Computed values

## Mg3STe2 [Imm2]
BEEF-vdW results
volume: 30.4 Å³ per atom

## Al4CO4 [Cmc21]
DFT-r2SCAN results
mean high-frequency relative permittivity: 3.143
polarization-averaged long-wavelength refractive index: 1.773
measured: Al4CO4 (orthorhombic): refractive index = 2.01 (at 589 nm, greatest principal value)

## InBiTe2 [R-3m]
GAM results
remark: without LO-TO splitting
ω_max(Γ): 94 cm-1

## NbVPd2 [P4/mmm], in the TaNbPd2 lattice
DFT-HSE06 results
lowest q = 0 optical phonon frequency ν_opt (minus sign if imaginary): 81.28 cm-1

## CaF2 [Fm-3m]
AFQMC results
volume: 13.5 Å³ per atom
measured: volume = 13.59 Å³/atom (298 K, diffraction)

## B3P2N [P3m1]
DFT-PBEsol results
K_0: 198 GPa

## Cd2In3AlO8 [R-3m]
PBE0 results
calculated energy band gap: 3.42 eV

## Sc2Co3Al [R-3m]
DFT-PBEsol results
calculated energy band gap: 0.00 eV